Q: What does optB88-vdW give for IrRu in #164 (remark: doubtful: it includes the strain energy of another functional's geometry)?
A: The formation enthalpy is -0.01 eV atom⁻¹.

Task: estimate the PET-OMAD-S (machine-learned potential) result for Nb3TaC3 in Cmcm.
Answer: formation enthalpy -0.63 eV atom⁻¹

Experiment gives Cu3AsSe4 (I-42m) a formation enthalpy of -150 kJ/mol (at 298 K, by electromotive force measurements).
Q: What does HSE06 give for Cu3AsSe4 in #31 (remark: doubtful: it includes the strain energy of another functional's geometry)?
A: The formation enthalpy is -0.23 eV atom⁻¹.

Task: estimate the PBEsol result for AuSr2AsO6 in #12.
Answer: formation enthalpy -1.75 eV atom⁻¹

Q: What does HSE06+D3(BJ) give for Mo4NbSSe9 in #8 (remark: doubtful: it includes the strain energy of another functional's geometry)?
A: The formation enthalpy is -0.80 eV atom⁻¹.

Task: estimate the r2SCAN result for Pd2LaBaSb2 in #164.
Answer: formation enthalpy -1.18 eV atom⁻¹

Q: What does PET-OMat-S (machine-learned potential) give for Zn2NI in Pnma?
A: The formation enthalpy is -0.31 eV atom⁻¹.

Q: What does MS-B86bl give for HfKBr3 in #194 (remark: doubtful: it includes the strain energy of another functional's geometry)?
A: The formation enthalpy is -1.18 eV atom⁻¹.

Q: What does r2SCAN give for Sr2Pd4InGa in C2/c?
A: The formation enthalpy is -0.72 eV atom⁻¹.

Q: What does PET-OMat-S (machine-learned potential) give for ZnIn2S4 in P-42m?
A: The formation enthalpy is -0.64 eV atom⁻¹.

Q: What does PBEsol give for AlSrSi2 in #164?
A: The formation enthalpy is -0.34 eV atom⁻¹.

Q: What does PBEsol give for palmierite-type V2Sr3O8?
A: The formation enthalpy is -2.95 eV atom⁻¹.

Q: What does vdW-DF2 give for AuPdPt4 in #123 (remark: doubtful: it includes the strain energy of another functional's geometry)?
A: The formation enthalpy is 0.17 eV atom⁻¹.

Q: What does BEEF-vdW give for BeAg2SnTe3S in P1?
A: The formation enthalpy is -0.24 eV atom⁻¹.

Task: estimate the vdW-DF-cx result for Na3Ba3SbBi2 in P-62m.
Answer: formation enthalpy -0.84 eV atom⁻¹

Task: estimate the HSE06 result for TaRu3Co2Al4 in Amm2 (remark: doubtful: it includes the strain energy of another functional's geometry).
Answer: formation enthalpy -0.71 eV atom⁻¹